formula & symmetry & experimental value & method & rigidity modulus [GPa] & elastic modulus [GPa] \\
\hline
Rh2O3 & Ia-3 & - & DFT (r2SCAN) & 89 & 237 \\
AcNaS$_{2}$ & R$\bar{3}$m, No. 166 & - & DFT (r2SCAN) & 22 & 55 \\
Al$_{4}$Cu$_{6}$Se$_{16}$Zn$_{7}$ & P1, No. 1 & - & DFT (r2SCAN) & 30 & 79 \\
AcRaS$_{2}$ & R$\bar{3}$m, No. 166 & - & DFT (r2SCAN) & 31 & 78 \\
Hf$_{4}$N$_{8}$Sc$_{3}$ & C2/m, No. 12 & - & DFT (r2SCAN) & 168 & 403 \\
CaGe$_{3}$La & Cmcm, No. 63 & - & DFT (r2SCAN) & 27 & 71 \\
C$_{5}$Hf$_{2}$NbWZr & R3m, No. 160 & - & DFT (r2SCAN) & 190 & 466 \\
AlGaSc$_{2}$Te$_{6}$ & Cm, No. 8 & - & DFT (r2SCAN) & 21 & 55 \\
Co$_{3}$Cu$_{8}$Ni & P3m1, No. 156 & - & DFT (r2SCAN) & 68 & 180 \\
LaC9 & Amm2 & - & r2SCAN+rVV10 & 92 & 221 \\
CsNdTe$_{2}$ & R$\bar{3}$m, No. 166 & - & DFT (r2SCAN) & 16 & 40 \\
AlCs$_{2}$F$_{6}$In & Fm$\bar{3}$m, No. 225 & - & DFT (r2SCAN) & 15 & 41 \\
ZrGe & Pnma & - & DFT (r2SCAN) & 75 & 190 \\
ScAg2In & Fm-3m & - & DFT (r2SCAN) & 29 & 78 \\
CNTi$_{2}$ & Fd$\bar{3}$m, No. 227 & CNTi2 (alloy, Fm-3m): Young's modulus 430 GPa (sound velocity) & DFT (r2SCAN) & 209 & 504 \\
AuBr$_{32}$Cl$_{16}$Sr$_{16}$Tl$_{15}$ & Cmm2, No. 35 & - & r2SCAN+rVV10 & 9 & 24 \\